Computed values

DFT (PBEsol) run on orthorhombic SnSiO4 (space group C2221, No. 20) finished: a = 7.230 Å, b lattice parameter = 7.252 Å, lattice constant c = 7.477 Å, density = 3.572 g/cm^3, mean nearest-neighbour (NN) spacing = 1.685 Å, avg. distance from Sn to its 4 NNs = 1.942 Å
DFT (PBEsol) run on K2SbNbO6 (space group Pmm2), neutral Sb vacancy, 40-atom cell finished: average outward relaxation of the first-neighbor shell around the defect = 0.102 Å, maximum host-atom displacement Δr_max = 0.138 Å
DFT (PBEsol) run on hexagonal AgAl (space group P-6m2, No. 187), neutral Al_Ag, simulation box of 36 atoms finished: electronic density of states near the Fermi level (within about 0.4 eV) = 0.305 states/eV per atom
PBEsol+D3(BJ) run on rhombohedral Sb2SeTe2 (space group R3m, No. 160) finished: atomic volume = 28 Å^3/atom; vs experiment: Sb2SeTe2 (R-3m): volume = 30.32 Å³/atom (302 K, diffraction)
AM05 run on orthorhombic InS (space group Pnnm, No. 58), Cd_In, 1 out of 16 (remark: doubtful: it includes the strain energy of another functional's geometry) finished: substitution energy = 1.1 eV
r2SCAN meta-GGA run on tohdite (HAl5O8), neutral V_O (site 2 of 4), 28-atom supercell, elemental reference states finished: E_form = 7.3 eV
SCAN run on monoclinic FePtSi2(001) surface (space group P21, No. 4), t_film = 14.1 Å (remark: doubtful: it includes the strain energy of another functional's geometry) finished: surface energy γ = 1.8 J m⁻²
r2SCAN meta-GGA run on tetragonal Ba2SrTi3O9 (space group P4mm, No. 99), neutral V_Ti (site 1 of 3), 30-atom supercell, elemental reference states (remark: doubtful: it includes the strain energy of another functional's geometry) finished: E_form = 15.8 eV
PBE+D3(BJ) run on Al4TeSe2S (space group P3m1), Ge substituting for Al (site 4 of 4), under +0.75% of biaxial strain in the (0001) plane (on the ordered crystal's own axes), 1 in 16 finished: a = 3.799 Å, lattice constant c = 16.18 Å, mean distance between the dopant and its 4 nearest neighbours = 2.548 Å, relative change in mean atomic volume = -0.289 %
r2SCAN meta-GGA run on fluorite-type AuGa2 finished: a = 6.101 Å; vs experiment: a = 6.07 Å (fluorite type (C1))
PET-OMat-S (machine-learned potential) run on cubic CaCd3(111) surface (space group Pm-3m, No. 221), t_film = 10.5 Å finished: surface energy γ = 0.4 J m⁻²
HSE06@PBE run on tetragonal ZnO(100) surface (space group P42/mnm, No. 136), t_film = 5.5 Å finished: calculated electronic band gap = 3.3 eV; vs experiment: bulk ZnO (phase not stated): band gap = 3.4 eV (bulk, experimental value)